{"compound": "cubic TiO2", "space_group": "Fm-3m, No. 225", "method": "PBE", "volume [Å3/atom]": 9.4, "experiment": "TiO2 (P42/mnm): volume = 10.41 Å³/atom (diffraction)"}
{"compound": "Cd1 Li2 Si2 Sn1", "space_group": "R3m, No. 160", "method": "MACE-MPA-0 (machine-learned potential)", "volume [Å3/atom]": 20.4}
{"compound": "B2 HfCo", "method": "PBEsol", "remark": "not the ground state", "volume [Å3/atom]": 15.0, "experiment": "volume = 15.84 Å³/atom (diffraction)"}
{"compound": "ordered Mg0.5Zn0.5O", "space_group": "P3m1, No. 156", "method": "PBEsol", "volume [Å3/atom]": 11.9}
{"compound": "Ti", "space_group": "Im-3m, No. 229", "system": "at 5 GPa", "method": "EAM (force field)", "volume [Å3/atom]": 16.3, "experiment": "Ti (Im-3m) at ambient pressure: volume = 17.68 Å³/atom (298 K, diffraction)"}
{"compound": "Pt2Si", "space_group": "P-62m", "system": "+3% uniaxial strain along [1-100]", "method": "MACE-MPA-0 (machine-learned potential)", "volume [Å3/atom]": 14.9, "experiment": "unstrained Pt2Si (I4/mmm): volume = 15.49 Å³/atom (diffraction)"}
{"compound": "fcc Pd", "system": "at 20 GPa", "method": "LAK", "volume [Å3/atom]": 14.6, "experiment": "Pd (Fm-3m) at ambient pressure: volume = 14.71 Å³/atom (diffraction)"}
{"compound": "Fe4Ni", "space_group": "Fmmm", "system": "-1% biaxial strain in the (001) plane", "method": "EAM (force field)", "volume [Å3/atom]": 11.3}
{"compound": "Co1 Mn1 O7 V2", "space_group": "C2, No. 5", "system": "+1.5% uniaxial strain along [010]", "method": "PBEsol", "volume [Å3/atom]": 11.8}
{"compound": "Ga8P5As3", "space_group": "Pm", "method": "PBE", "volume [Å3/atom]": 21.9}
{"compound": "ordered Sn0.5Si0.5O2", "space_group": "Cc, No. 9", "method": "MACE-MPA-0 (machine-learned potential)", "volume [Å3/atom]": 18.5}
{"compound": "CuSbTe2", "space_group": "R3m", "system": "at 4 GPa", "method": "CHGNet 0.3.0 (machine-learned potential)", "volume [Å3/atom]": 25.7}
{"compound": "SiGe", "space_group": "P3m1", "system": "+2% uniaxial strain along [0001]", "method": "PET-OMAD-S (machine-learned potential)", "volume [Å3/atom]": 21.5}
{"compound": "W2SSe3", "space_group": "P3m1", "system": "-1% uniaxial strain along [1-100]", "method": "GFN1-xTB (tight binding)", "volume [Å3/atom]": 18.2}
{"compound": "Cd2 Hg3 S3 Te3 Zn1", "space_group": "Cm, No. 8", "system": "-0.5% biaxial strain in the (001) plane", "method": "PET-OMat-S (machine-learned potential)", "volume [Å3/atom]": 30.2}
{"compound": "C2 Ti1 V1", "space_group": "P4/mmm, No. 123", "method": "PBEsol", "volume [Å3/atom]": 9.3}
{"compound": "Al1 Ga1 In4 Sb6", "space_group": "P3m1, No. 156", "system": "-1.6% biaxial strain in the (0001) plane", "method": "PET-MAD-S 1.6 (machine-learned potential)", "volume [Å3/atom]": 32.3}
{"compound": "Al1 In2 O6 Sc1", "space_group": "R3, No. 146", "method": "LDA", "volume [Å3/atom]": 11.1}
{"compound": "Cr1 Ni1 O2", "space_group": "P3m1, No. 156", "method": "PBE", "volume [Å3/atom]": 9.8}
{"compound": "Ca2 O6 Sn1 V1", "space_group": "P4/mmm, No. 123", "method": "PBEsol", "volume [Å3/atom]": 11.9}
{"compound": "GaAl4P5", "space_group": "Imm2", "system": "-0.5% uniaxial strain along [010]", "method": "GFN1-xTB (tight binding)", "volume [Å3/atom]": 21.6}
{"compound": "C5 Ta4 Zr1", "space_group": "R-3m, No. 166", "system": "-2% biaxial strain in the (0001) plane", "method": "SevenNet-l3i5 (machine-learned potential)", "volume [Å3/atom]": 11.3}
{"compound": "Ca2 La1 Nb1 O6", "space_group": "Fm-3m, No. 225", "method": "PBEsol", "volume [Å3/atom]": 15.4}
{"compound": "I1 K10 N3", "space_group": "P-6m2, No. 187", "system": "+1.2% uniaxial strain along [0001]", "method": "PBEsol", "volume [Å3/atom]": 36.5}